GGA-PBEsol predicts that antifluorite Na2Se (Fm-3m) has a lattice constant a of 6.781 Å, a D_calc of 2.662 g/cm3, a mean NN distance of 2.936 Å, a distance from selenium to the closest atom in its first coordination shell of 2.936 Å and a maximum distance from Se to its first-shell neighbors of 2.936 Å. Experimentally, it has a = 6.823 Å (antifluorite) and a density of 2.5 g/cm³.

r²SCAN predicts that TaRuN (P4/nmm) has a lattice constant a of 3.006 Å, a length of lattice vector c of 7.930 Å, a D_calc of 13.72 g/cm3 and a mean NN distance of 2.133 Å.

GGA-PBEsol gives tetragonal barium molybdate (under 6 GPa) a lattice constant a of 5.466 Å, a D_calc of 5.453 g/cm3, a mean NN distance of 1.912 Å, a distance from molybdenum to the closest atom in its first coordination shell of 1.769 Å, a maximum distance from Mo to its first-shell neighbors of 1.769 Å and a volume change of -7.650 %. As measured, BaMoO4 (H0_4 type, I41/a) at ambient pressure has a = 5.57, c = 12.79 Å. As measured, BaMoO4 (scheelite, I41/a) at ambient pressure has a density of 4.975 g/cm³.

GGA-PBEsol gives RbLaS2 (R-3m) a lattice constant a of 4.267 Å, a length of lattice vector c of 22.63 Å, a D_calc of 4.028 g/cm3 and a mean NN distance of 3.002 Å. In experiments on it, a = 4.292, c = 22.89 Å (Guinier powder diffraction).

GGA-PBEsol gives cubic cadmium telluride (under uniaxial strain of -2% in the [111] direction) a lattice constant a of 6.476 Å, a D_calc of 5.871 g/cm3, a mean NN distance of 2.796 Å, a distance from tellurium to the closest atom in its first coordination shell of 2.796 Å, a maximum distance from Te to its first-shell neighbors of 2.808 Å and a mean ε_trans of 0.599 %. Measurements on unstrained CdTe (cubic, F-43m) find a density of 5.85 g/cm³. Measurements on unstrained CdTe (zinc blende, F-43m) find a = 6.482 Å.

r²SCAN predicts that ordered Si0.5Ge0.5 (P-3m1) (+2% isotropic strain within the (0001) plane) has a lattice constant a of 3.985 Å, a length of lattice vector c of 6.427 Å, a D_calc of 3.784 g/cm3, a mean NN distance of 2.418 Å, a distance from silicon to the closest atom in its first coordination shell of 2.415 Å and a maximum distance from Si to its first-shell neighbors of 2.420 Å.

GGA-PBEsol predicts that rutile stannic oxide (P42/mnm) has a lattice constant a of 4.775 Å, a length of lattice vector c of 3.221 Å, a D_calc of 6.815 g/cm3, a mean NN distance of 2.069 Å, a distance from oxygen to the closest atom in its first coordination shell of 2.069 Å and a maximum distance from O to its first-shell neighbors of 2.074 Å. In the lab, it shows a = 4.737, c = 3.186 Å (tetragonal) and a density of 6.99 g/cm³ (cassiterite, pure material).

GGA-PBEsol predicts that L21 ZrPd2Al has a lattice constant a of 6.385 Å, a D_calc of 8.448 g/cm3 and a mean NN distance of 2.765 Å. In the lab, ZrPd2Al (Fm-3m) shows a = 6.394 Å (polycrystal, powder X-ray diffraction).

GGA-PBEsol gives fcc Ir (Fm-3m) (at 7.5 GPa) a lattice constant a of 3.807 Å, a D_calc of 23.15 g/cm3, a mean NN distance of 2.692 Å, a distance from iridium to the closest atom in its first coordination shell of 2.692 Å, a maximum distance from Ir to its first-shell neighbors of 2.692 Å and a volume change of -1.831 %. In the lab, Ir (Fm-3m) at ambient pressure shows a density of 22.5 g/cm³ (given as specific gravity). In the lab, Ir (fcc, Fm-3m) at ambient pressure shows a = 3.84 Å (298 K).

GGA-PBEsol gives zinc-blende beryllium telluride (under 1.5 GPa) a lattice constant a of 5.568 Å, a D_calc of 5.257 g/cm3, a mean NN distance of 2.411 Å, a distance from tellurium to the closest atom in its first coordination shell of 2.411 Å, a maximum distance from Te to its first-shell neighbors of 2.411 Å and a volume change of -2.338 %. As measured, BeTe (zincblende, F-43m) at ambient pressure has a = 5.59 Å and a density of 5.09 g/cm³ (calculated density).

GGA-PBEsol predicts that Ti2AlC MAX phase (P63/mmc) (at 15 GPa) has a lattice constant a of 2.955 Å, a length of lattice vector c of 13.22 Å, a D_calc of 4.476 g/cm3, a mean NN distance of 2.227 Å, a distance from titanium to the closest atom in its first coordination shell of 2.050 Å and a maximum distance from Ti to its first-shell neighbors of 2.050 Å. Experiment gives Ti2AlC (211 MAX phase, P63/mmc) at ambient pressure a density of 4.1 g/cm³. Experiment gives Ti2AlC (Cr2AlC type, P63/mmc) at ambient pressure a = 3.04 Å.

GGA-PBEsol predicts that Sr2PdO3 (Immm) has a lattice constant a of 3.521 Å, a cell parameter along the b axis of 3.972 Å, a length of lattice vector c of 12.71 Å, a D_calc of 6.161 g/cm3 and a mean NN distance of 2.157 Å. In experiments on it, a = 3.539, b = 3.985, c = 12.847 Å (diffraction, on the paper's own axes) and the density is 6.06 g/cm³ (X-ray density, X-ray powder diffraction).

rev-vdW-DF2 predicts that graphite (carbon) (P63/mmc) has a lattice constant a of 2.468 Å, a length of lattice vector c of 6.599 Å, a D_calc of 2.291 g/cm3, a mean NN distance of 1.425 Å, a distance from carbon to the closest atom in its first coordination shell of 1.425 Å and a maximum distance from C to its first-shell neighbors of 1.425 Å. Experimentally, C (P63/mmc) has a = 2.46, c = 6.69 Å (graphite, 293 K) and a density of 2267 kg/m³ (graphite).

GGA-PBEsol gives HfNiGe (F-43m) a lattice constant a of 5.783 Å, a D_calc of 10.64 g/cm3, a mean NN distance of 2.504 Å, a distance from nickel to the closest atom in its first coordination shell of 2.504 Å and a maximum distance from Ni to its first-shell neighbors of 2.504 Å.

r²SCAN predicts that lanthanum nickel borocarbide (I4/mmm) has a lattice constant a of 3.781 Å, a length of lattice vector c of 9.757 Å, a D_calc of 6.902 g/cm3 and a mean NN distance of 1.897 Å. In experiments on it, a = 3.793 Å (298 K).

GGA-PBEsol predicts that B2PSb (P-4m2) (under 8 GPa) has a lattice constant a of 3.370 Å, a length of lattice vector c of 4.834 Å, a D_calc of 5.275 g/cm3, a mean NN distance of 2.027 Å, a distance from antimony to the closest atom in its first coordination shell of 2.182 Å and a maximum distance from Sb to its first-shell neighbors of 2.182 Å.

GGA-PBEsol predicts that rosiaite-type lead metaantimonate has a lattice constant a of 5.334 Å, a length of lattice vector c of 5.366 Å, a D_calc of 6.866 g/cm3, a mean NN distance of 2.070 Å, a distance from lead to the closest atom in its first coordination shell of 2.555 Å and a maximum distance from Pb to its first-shell neighbors of 2.555 Å. In the lab, it shows a = 5.301, c = 5.379 Å (diffraction).

GGA-PBEsol gives ScInN2 (R3m) (-1.6% biaxial strain in the (0001) plane) a lattice constant a of 3.431 Å, a length of lattice vector c of 17.09 Å, a D_calc of 5.368 g/cm3, a mean NN distance of 2.093 Å, a distance from nitrogen to the closest atom in its first coordination shell of 2.075 Å and a maximum distance from N to its first-shell neighbors of 2.164 Å.

GGA-PBEsol predicts that rock-salt scandium antimonide (Fm-3m) (under 3 GPa) has a lattice constant a of 5.730 Å, a D_calc of 5.885 g/cm3, a mean NN distance of 2.865 Å, a distance from scandium to the closest atom in its first coordination shell of 2.865 Å, a maximum distance from Sc to its first-shell neighbors of 2.865 Å and a volume change of -3.769 %. When ScSb (NaCl type, Fm-3m) at ambient pressure is measured, a = 5.859 Å.

GGA-PBEsol predicts that TaN (P-62m) has a lattice constant a of 5.178 Å, a length of lattice vector c of 2.897 Å, a D_calc of 14.44 g/cm3 and a mean NN distance of 2.076 Å. Measurements on it find a = 5.191, c = 2.906 Å (ε, hexagonal) and a density of 13800 kg/m³, or 13.8 g/cm³ (ε, hexagonal).

GGA-PBEsol predicts that AgAl3 (I4/mmm) has a lattice constant a of 4.038 Å, a length of lattice vector c of 8.066 Å, a D_calc of 4.768 g/cm3 and a mean NN distance of 2.854 Å.

GGA-PBEsol gives MAX-phase Ti2CGe a lattice constant a of 3.053 Å, a length of lattice vector c of 12.88 Å, a D_calc of 5.759 g/cm3, a mean NN distance of 2.258 Å, a distance from titanium to the closest atom in its first coordination shell of 2.104 Å and a maximum distance from Ti to its first-shell neighbors of 2.104 Å. In experiments on it, a = 3.078, c = 12.934 Å (298 K) and the density is 5.68 g/cm³ (theoretical density from lattice parameters).

r2SCAN+D3(BJ) predicts that GeSSe (P3m1) has a lattice constant a of 3.501 Å, a length of lattice vector c of 5.994 Å, a D_calc of 4.793 g/cm3, a mean NN distance of 2.465 Å, a distance from selenium to the closest atom in its first coordination shell of 2.517 Å and a maximum distance from Se to its first-shell neighbors of 2.517 Å. Experiment gives GeSSe (β) a density of 3.6 g/cm³ (after shock compression).

GGA-PBEsol gives CaZn2As2 (P-3m1) a lattice constant a of 4.125 Å, a length of lattice vector c of 6.914 Å, a D_calc of 5.227 g/cm3 and a mean NN distance of 2.598 Å. Measurements on it find a = 4.162, c = 7.01 Å (diffraction) and a density of 5.06 g/cm³ (CaAl2Si2 type, X-ray density, X-ray diffraction).

GGA-PBEsol predicts that LaRhGe3 (I4mm) has a lattice constant a of 4.399 Å, a length of lattice vector c of 10.02 Å, a D_calc of 7.876 g/cm3 and a mean NN distance of 2.570 Å. In the lab, it shows a = 4.42, c = 10.046 Å (300 K, neutron powder diffraction).

GGA-PBEsol predicts that c-boron phosphide (under uniaxial strain of +0.5% in the [111] direction) has a lattice constant a of 4.529 Å, a D_calc of 2.988 g/cm3, a mean NN distance of 1.959 Å, a distance from boron to the closest atom in its first coordination shell of 1.959 Å, a maximum distance from B to its first-shell neighbors of 1.966 Å and a mean ε_trans of -0.048 %. In the lab, unstrained BP (F-43m) shows a = 4.54 Å (300 K). In the lab, unstrained BP (sphalerite, F-43m) shows a density of 2.97 g/cm³ (theoretical (X-ray) density).

GGA-PBEsol predicts that Co2ZrSi2 (I4/mmm) (under 20 GPa) has a lattice constant a of 3.600 Å, a length of lattice vector c of 9.336 Å, a D_calc of 7.281 g/cm3, a mean NN distance of 2.290 Å, a distance from cobalt to the closest atom in its first coordination shell of 2.166 Å and a maximum distance from Co to its first-shell neighbors of 2.166 Å.

r²SCAN predicts that potassium tetrabromoplatinate (P4/mmm) (+1% isotropic strain within the (001) plane) has a lattice constant a of 7.481 Å, a length of lattice vector c of 4.308 Å, a D_calc of 4.084 g/cm3, a mean NN distance of 2.730 Å, a distance from potassium to the closest atom in its first coordination shell of 3.416 Å and a maximum distance from K to its first-shell neighbors of 3.416 Å. As measured, unstrained K2PtBr4 (P4/mmm) has a = 7.35, c = 4.326 Å (cell quoted from ICSD 6063).

GGA-PBEsol gives CaAlSiH (P3m1) (-3% isotropic strain within the (0001) plane) a lattice constant a of 3.998 Å, a length of lattice vector c of 4.682 Å, a D_calc of 2.464 g/cm3, a mean NN distance of 2.054 Å, a distance from aluminum to the closest atom in its first coordination shell of 1.752 Å and a maximum distance from Al to its first-shell neighbors of 1.752 Å. Experimentally, unstrained CaAlSiH (P3m1) has a = 4.133, c = 4.761 Å (powder).

GGA-PBEsol gives TiTaAl2 (P4/mmm) a lattice constant a of 2.804 Å, a length of lattice vector c of 8.171 Å, a D_calc of 7.309 g/cm3 and a mean NN distance of 2.804 Å.

GGA-PBEsol predicts that alpha-Ti (P63/mmc) (-0.8% biaxial strain in the (0001) plane) has a lattice constant a of 2.879 Å, a length of lattice vector c of 4.619 Å, a D_calc of 4.794 g/cm3, a mean NN distance of 2.846 Å, a distance from titanium to the closest atom in its first coordination shell of 2.846 Å and a maximum distance from Ti to its first-shell neighbors of 2.879 Å. In the lab, unstrained Ti (P63/mmc) shows a = 2.95, c = 4.686 Å and a density of 4.5 g/cm³ (298 K).

r²SCAN gives ordered Si0.5Sn0.5 (P63mc) (+2.25% isotropic strain within the (0001) plane) a lattice constant a of 4.333 Å, a length of lattice vector c of 6.941 Å, a D_calc of 4.319 g/cm3, a mean NN distance of 2.623 Å, a distance from silicon to the closest atom in its first coordination shell of 2.623 Å and a maximum distance from Si to its first-shell neighbors of 2.641 Å.